Calculated properties

Calculations on hexagonal CoGe (P63/mmc) (started as wurtzite) with DFT-HSE06 yield a computed bandgap energy of 0.0 eV. When CoGe (P213) is measured, the band gap is 0 eV (metallic, no gap).

Calculations on orthorhombic Mg3Se2Te (Immm) (-1% biaxial strain in the (010) plane) with PET-OMat-S (machine-learned potential) yield a volume per atom of 23 Å3/atom.

Calculations on orthorhombic BaOSe2Si (P212121) with SevenNet-0 (machine-learned potential) yield an incompressibility of 23 GPa.

Calculations on Cr2SnC (R3m) with MACE-MPA-0 (machine-learned potential) (remark: without LO-TO splitting) yield a highest phonon wavenumber at q = 0 (without LO–TO splitting) of 384 1/cm.